Computed values

| Formula | Symmetry | Case | Functional | Remark | Result | measured |
|---|---|---|---|---|---|---|
| Zn₃Be₂SSe₄ | R3m | - | DFT-PBEsol | - | min. optical phonon freq. at Γ (imag. as negative) 42.43 1/cm; mean clamped-ion dielectric constant 6.574; zero-frequency electronic refractive index (directional average) 2.564; optical birefringence (extraordinary minus ordinary) 0.016 | - |
| GeAlGaO₄ | Cc | - | AM05 | doubtful: it includes the strain energy of another functional's geometry | E_form -2.0 eV/atom | - |
| Ru₂VMg | P4/mmm | - | DFT (r2SCAN) | - | E_form -0.3 eV/atom | - |
| wurtzite ZnSe | P63mc | at 3 GPa | Stillinger-Weber (force field) | - | volume 22 Å³ per atom | ZnSe (P63mc) at ambient pressure: volume = 22.39 Å³/atom (diffraction) |
| Zn₂MgO₃ | P3m1 | - | DFT-PBEsol | - | average electron effective mass 0.20 m0 | - |
| Pb₃Se₄ | C2/m | - | r2SCAN+rVV10 | doubtful: it includes the strain energy of another functional's geometry | E_form -0.4 eV/atom | - |
| Al₂AuPt | Fm3̄m | - | vdW-DF-cx | - | volume 15 Å³ per atom | - |
| TiZnRhGa | I-4m2 | - | DFT-PBEsol | - | min. optical phonon freq. at Γ (imag. as negative) 127.2 1/cm | - |